Computed values

formula & space group & system & theory & volume per atom [A^3/atom] & measured \\
\hline
AuSnSb & P213 & no spin & r2SCAN+rVV10 & 24.6 & - \\
WVTa & Imma & - & DFT-r2SCAN & 16.1 & - \\
Ga$_{3}$Fe$_{3}$Mn$_{2}$ & C2/m & - & DFT-r2SCAN & 13.1 & - \\
HfBi$_{4}$Si$_{5}$O$_{18}$ & Pm & - & DFT-HSE06 & 14.4 & - \\
Al$_{4}$Ag$_{5}$ & Cmcm & - & DFT-r2SCAN & 16.4 & - \\
Cd$_{3}$Te$_{2}$S & Imm2 & - & r2SCAN+rVV10 & 31.1 & - \\
AlSnO(BO3) & Pnma & - & DFT-HSE06 & 11.4 & - \\
MnZn$_{23}$Cd$_{8}$Te$_{32}$ & P-42m & - & r2SCAN+rVV10 & 29.8 & - \\
Tl$_{2}$SbSe & P4/mmm & - & r2SCAN+rVV10 & 27.9 & - \\
Ga$_{4}$CdSb$_{4}$Te & R3m & - & DFT-r2SCAN & 30.0 & - \\
Ti$_{2}$In$_{2}$O$_{7}$ & Fd-3m & - & r2SCAN+rVV10 & 11.1 & - \\
CuAsSe & Pbcn & - & DFT-r2SCAN & 21.4 & volume = 21.29 Å³/atom (diffraction) \\